Simulation summary

formula & symmetry & case & experimental value & theory & remark & result \\
\hline
GaAl$_{2}$N$_{3}$ & P3m1, trigonal & $\mathrm{Va_{Al}}^{0}$ defect (site 4 of 4), simulation box of 48 atoms & GaAl2N3 (alloy, P63mc): band gap = 4.87 eV (film, optical transmittance and reflectance) & HSE & - & calculated largest energy gap near the Fermi level 1.566 eV; calculated gap between the highest occupied and lowest unoccupied levels 0.926 eV; net μ$_{spin}$ per cell 3 μ_B; highest spin magnetic moment among all atomic sites 0.533 μ_B \\
Al2PAs & P3m1 & (11-20) surface, 5.9 Å film & - & HSE06@PBE & - & valence band maximum below the vacuum level 6.00 eV \\
HfSnS$_{2}$Se$_{2}$ & Pm, monoclinic & - & - & HSEsol & doubtful: so small a gap may close between the k-points & calculated energy band gap 0.04 eV \\
TaVN & P4/nmm, tetragonal & neutral vanadium-on-Ta antisite, vs. pure elements, 24 atoms/cell & - & PET-OMAD-S (machine-learned potential) & - & formation enthalpy 0.44 eV \\